Calculated properties

When SrAg2Te2 in P-3m1, trigonal is calculated with MS1, the atomic volume is 29 Å3/atom.
When Sb2OSe2 in Cmc21, orthorhombic is calculated with PBEsol, the me* is 0.26 m_e.
When FePt3B2 in Fmm2, orthorhombic (on the lattice of FeNi3B2) is calculated with optB88-vdW, the calculated electronic band gap is 0.0 eV.
We ran HSE06 on CaRhNiSi2 in I-4m2, tetragonal and found that its DOS within ~0.2 eV of EF is 0.429 states/eV per atom, its VRH shear modulus G is 64.87 GPa, its isotropic Young's modulus in the Voigt–Reuss–Hill (VRH) scheme is 165.4 GPa, its single-crystal elastic constant C11 is 189.2 GPa, its single-crystal elastic constant C12 is 67.87 GPa and its single-crystal elastic constant C13 is 99.58 GPa.
When NbAu4 in I4/m, tetragonal is calculated with vdW-DF-cx, the lowest zone-centre optic mode frequency (negative when imaginary) is 86.68 cm^-1.
When Cr3N in P6322, hexagonal (-1.5% biaxial strain in the (0001) plane) is calculated with HSE06, the DOS within ~0.2 eV of EF is 0.596 states/eV per atom, the elastic strain energy is 6.926 meV per atom and the average in-plane normal stress (+ tensile, − compressive) is -8.450 GPa.
We ran PET-OMAD-S (machine-learned potential) on NbAl5 in R-3c, rhombohedral and found that its VRH shear modulus G is 81.49 GPa, its isotropic Young's modulus in the Voigt–Reuss–Hill (VRH) scheme is 192.6 GPa, its single-crystal elastic constant C11 is 181.3 GPa, its single-crystal elastic constant C12 is 37.12 GPa, its single-crystal elastic constant C13 is 62.71 GPa and its single-crystal elastic constant C33 is 234.4 GPa.
When Hg2Cd2Se3Te in Pm is calculated with MVS, the calculated electronic band gap is 1.0 eV.
We ran MACE-MPA-0 (machine-learned potential) on Ru3Ir2Ag in P3m1, trigonal and found that its lowest zone-centre optic mode frequency (negative when imaginary) is 53.32 cm^-1.
When Ba2AuN in R-3m, rhombohedral is calculated with HSE06, the calculated electronic band gap is 1.1 eV.
We ran HSE06 on InTaO4 in Cmmm, orthorhombic (-1% uniaxial strain along [100]) and found that its calculated smallest direct gap is 4.132 eV.
When HfGeO4 in I-4m2, tetragonal is calculated with r2SCAN, the atomic volume is 12 Å3/atom. As measured, HfGeO4 (I41/a) has a volume of 10.34 Å³/atom (diffraction).
We ran LDA on BaCaPd2O6 in Amm2, orthorhombic and found that its mh* (harmonic average over directions) is 2.378 m_e.
We ran LDA on Ag2HgGeS2Te2 in C2 (remark: without LO-TO splitting) and found that its ω_max(Γ) is 351 cm^-1.
When AlGeS2 in R-3m, rhombohedral (on the lattice of AlSnS2) is calculated with r2SCAN, the average vF is 4.923 10⁵ m/s, the Drude ħω_p (rms average over x, y and z) is 3.682 eV, the free-carrier plasma energy in the ab plane is 3.986 eV, the c-axis Drude plasma frequency is 2.981 eV, the direction-averaged ρλ is 28.72 10⁻¹⁶ Ω m² and the ρλ figure of merit for basal-plane transport is 25.30 10⁻¹⁶ Ω m².
We ran HSE12+SOC on Hg2Zn3S2Te3 in Imm2, orthorhombic (+1% uniaxial strain along [100]) and found that its calculated electronic band gap is 0.9 eV.